Compound; Space group; Case; Method; Remark; Result; expt.
Sr-Ca-Ni-Zn compound SrCaNi5Zn5; Cmm2, No. 35; -; TPSS; -; average volume per atom 15.2 Å3/atom; -
Fe-Co-Ni compound Fe7Co4Ni3; P4/mmm, No. 123; at 16 GPa; DFT-PBEsol; -; "lattice parameter a 2.797 Å; c lattice constant 18.44 Å; density 9.241 g/cm3; avg. NN distance r_NN 2.373 Å; shortest Fe–neighbor distance in the first coordination shell 2.369 Å; largest Fe–ligand distance in the first coordination shell 2.797 Å"; -
ZnCdSSe; P3m1, No. 156; -; HSE06@PBE; -; calculated smallest valence-to-conduction band gap at the same k-point 1.427 eV; Cd0.5Zn0.5S0.5Se0.5 (wurtzite, P63mc): band gap = 2.43 eV (film, 300 K, optical transmission)
BaSnO3; Imma; -; DFT-PBE; -; "density 6.919 g/cm3; avg. NN distance r_NN 2.260 Å; lattice parameter a 5.910 Å; b-axis lattice constant 8.358 Å; c lattice constant 5.910 Å; average distance from the Sn site to its 6 nearest neighbors 2.089 Å"; BaSnO3 (Pm-3m): density = 7.23 g/cm³ (calculated from lattice parameter)
HfTi2NbN4; P4mm; -; PET-MAD-S 1.6 (machine-learned potential); -; "G_VRH 115.8 GPa; modulus of elasticity (Hill average) 298.1 GPa; elastic stiffness c11 407.5 GPa; elastic stiffness c12 220.3 GPa; elastic stiffness c13 101.8 GPa; elastic stiffness c33 445.0 GPa"; -
wurtzite InSb; P63mc; +3.6% uniaxial strain along [11-20]; PET-OMat-S (machine-learned potential); without LO-TO splitting; highest-frequency Γ mode without LO–TO splitting 161 cm-1; unstrained InSb (zinc blende, F-43m): highest zone-centre phonon = 180 cm⁻¹ (Raman spectroscopy)
Ba2TiSnO6 (barium titanium tin oxide); P4mm, No. 99; lattice parameters set to Pb2TiSnO6 values; GW (G0W0@PBE); -; calculated smallest valence-to-conduction band gap at the same k-point 3.322 eV; -
Ti2GeSi3; P2/c, No. 13; -2% isotropic strain within the (001) plane; PET-OMat-S (machine-learned potential); -; "E(ε) − E(0) 10.16 meV/atom; half-trace of the in-plane stress tensor (compression negative) -5.830 GPa"; -